DFT results

1. Tl2Te [C2/c]: B3LYP (remark: it relaxed far from the starting structure) atomic volume 40.8 A^3/atom; vs experimental value: volume 32.68 Å³/atom (293 K, diffraction)
2. TiBr2 [P-3m1]: vdW-DF3-opt2 atomic volume 23.9 A^3/atom
3. fcc Pb: revTPSS atomic volume 30.1 A^3/atom; vs experimental value: volume 30.32 Å³/atom (diffraction)
4. B2 GdRh: B3LYP spin magnetic moment of Gd 7.10 Bohr magnetons, spin magnetic moment of Rh 0.43 Bohr magnetons
5. fluorite-type SrCl2 [Fm-3m]: LAK C33 79.6 GPa, C44 11.1 GPa, C66 11.1 GPa; vs experimental value: C44 9.72 GPa
6. LBO (LiB3O5) [Pna21]: r²SCAN+rVV10 heat of formation -2.62 eV per atom; vs experimental value: formation enthalpy -2335.9 kJ/mol (orthorhombic, 298 K)
7. Ni31Si12 [P321]: optB86b-vdW heat of formation -0.48 eV per atom; vs experimental value: formation enthalpy -1850 kJ/mol, or -0.4459 eV/atom
8. Zr2Ag [I4/mmm]: AM05 lattice parameter a 3.212 angstrom, lattice constant c 11.980 angstrom; vs experimental value: a = 3.246, c = 12.004 Å (MoSi2 type)